* Ni₇Sn intermetallic in P6̄m2: r²SCAN+rVV10 magnetic moment 0.45 μB/atom
* ordered Sn₀.₅Ge₀.₅O₂ in Cmmm, biaxially strained by -2.4% in the (100) plane: evGW0@PBEsol calculated band gap 3.69 eV
* Fe₂AsTe in P6₃/mmc: HSE06 hybrid DFT largest spin moment on one atom 2.523 μB
* Co₂Ni₃Pt₅Cu₆ intermetallic in P1, P1 ordering, 62% unlike pairs: BEEF-vdW (remark: doubtful: it includes the strain energy of another functional's geometry) formation energy -0.01 eV/atom
* TaV₃Cu₂ intermetallic in P1̄: r2SCAN meta-GGA density 9.397 g/cm³, mean distance to the nearest neighbour 2.534 Å, lattice constant a 5.129 Å, lattice constant b 5.160 Å, lattice constant c 6.588 Å
* Cu2NiSn in P4/mmm: AM05 formation energy -0.08 eV/atom [observed: Cu2NiSn (alloy, Fm-3m): formation enthalpy = -56.39 kJ/mol (298 K, tin solution drop calorimetry)]
* chalcopyrite zinc silicon phosphide in I4̄2d, biaxially strained by -1.6% in the (110) plane: PET-OMat-S (machine-learned potential) volume 18.9 Å³/atom
* titanium zirconium oxide Ti₃ZrO in Pm3̄m: DFT (PBEsol) density of states within about 0.2 eV of the Fermi level 0.825 states/eV per atom, shear modulus (Hill average) 69.46 GPa, Young's modulus (Hill average) 180.5 GPa, elastic constant C11 216.1 GPa, elastic constant C12 116.5 GPa, elastic constant C44 86.83 GPa
* CrZr₄C₂N₃ in I4mm: HSE06 hybrid DFT (remark: not the ground state) magnetic moment 0.28 μB/atom
* InPd₂RuMg₃Ge₂ in Amm2: r2SCAN meta-GGA formation energy -0.43 eV/atom
* copper gold telluride Cu₃AuTe₂ in I4₁32: r2SCAN meta-GGA density 9.167 g/cm³, mean distance to the nearest neighbour 2.667 Å, lattice constant a 9.766 Å, mean distance from the Cu site to its 10 nearest neighbours 2.885 Å
* SnP in Cmc21: r²SCAN+D3(BJ) volume 26.3 Å³/atom
* 2H-indium arsenide: GFN1-xTB (tight binding) volume 28.1 Å³/atom [observed: InAs (F-43m): volume = 27.79 Å³/atom (diffraction)]
* Mn₂CoAl intermetallic in F4̄3m, biaxially strained by +1.5% in the (110) plane: HSE06 hybrid DFT calculated band gap 0.00 eV
* ordered YGa₂Al₀.₅In₀.₅N₄ in Amm2: PET-OMat-S (machine-learned potential) shear modulus (Hill average) 59.39 GPa, Young's modulus (Hill average) 155.8 GPa, Poisson's ratio (Hill average) 0.312, longitudinal speed of sound in a polycrystal 6.336 km/s, transverse speed of sound in a polycrystal 3.312 km/s, elastic Debye temperature 461.9 K
* Fe4Ni5 in I4/m, at 5 GPa: r2SCAN meta-GGA calculated band gap 0.00 eV
* vanadium gallium oxide VGaO₃ in P6₃/mmc: MACE-MPA-0 (machine-learned potential) shear modulus (Hill average) 70.44 GPa, Young's modulus (Hill average) 186.7 GPa, elastic constant C11 282.7 GPa, elastic constant C12 178.1 GPa, elastic constant C13 114.4 GPa, elastic constant C33 242.9 GPa
* ordered ZnGa₀.₅Al₀.₅ in Pmma: WC density of states within about 0.2 eV of the Fermi level 0.298 states/eV per atom
* ordered YSc₀.₅Ga₀.₅N₂ in Fmmm: HSE06 hybrid DFT calculated band gap 1.62 eV
* WSI₄ in P1̄: PET-OMat-S+D3(BJ) (machine-learned potential) volume 32.8 Å³/atom
* Pd₂Ir₃Ni₂ intermetallic in R3m: SevenNet-0 (machine-learned potential) shear modulus (Hill average) 63.13 GPa, Young's modulus (Hill average) 174.4 GPa, elastic constant C11 363.9 GPa, elastic constant C12 213.9 GPa, elastic constant C13 163.5 GPa, elastic constant C33 394.4 GPa
* C₁₀H₆In₂F₄N₄ in C2/m: SCAN0 calculated smallest direct gap 5.382 eV
* ScP (scandium phosphide) in P6̄m2, +3% uniaxial deformation along [112̄0], cell otherwise fixed: DFT (PBEsol) density of states within about 0.2 eV of the Fermi level 0.203 states/eV per atom, mean Fermi velocity 3.985 10⁵ m/s, energy relative to the unstrained cell 7.769 meV/atom, uniaxial stress, positive in tension 4.380 GPa
* Ba₂SOCl₂ in C2, at the lattice parameters of Ca₂SOCl₂: HSE12s calculated smallest direct gap 4.007 eV, hole mass (harmonic mean over directions) 1.725 m_e
* NiGe2 in Cmce, +2% biaxial strain in the (010) plane: r2SCAN meta-GGA volume 15.2 Å³/atom
* RuIr₇ intermetallic in Fm3̄m: DFT (PBEsol) volume 14.0 Å³/atom
* yttrium cobalt antimonide YCo₂Sb₂ in I4/mmm: DFT (PBEsol) lowest optical phonon at the zone centre (negative if imaginary) 68.83 cm⁻¹
* francium lithium mercury selenide FrLiHgSe₂ in I4̄m2: HSE06 hybrid DFT formation energy -0.99 eV/atom
* In2CN2O2 in P63/mmc: r2SCAN meta-GGA shear modulus (Hill average) 19.54 GPa, Young's modulus (Hill average) 56.14 GPa, elastic constant C11 178.4 GPa, elastic constant C12 141.0 GPa, elastic constant C13 115.3 GPa
* ordered Cd₀.₅Zn₀.₅Se₀.₈₇₅Te₀.₁₂₅ in P3m1, +2.25% [112̄0]/[0001] shear strain: HSE06 hybrid DFT calculated smallest direct gap 0.743 eV, energy relative to the unstrained cell 0.698 meV/atom, shear stress 0.371 GPa
* Hf2Ir2Co2InPb in P-4m2: DFT (PBEsol) calculated band gap 0.00 eV
* ordered In₀.₅Al₀.₅Te in R3̄m: r2SCAN meta-GGA density of states within about 0.2 eV of the Fermi level 0.163 states/eV per atom, mean Fermi velocity 7.171 10⁵ m/s, shear modulus (Hill average) 18.55 GPa, Young's modulus (Hill average) 47.81 GPa, elastic constant C11 73.82 GPa, elastic constant C12 30.81 GPa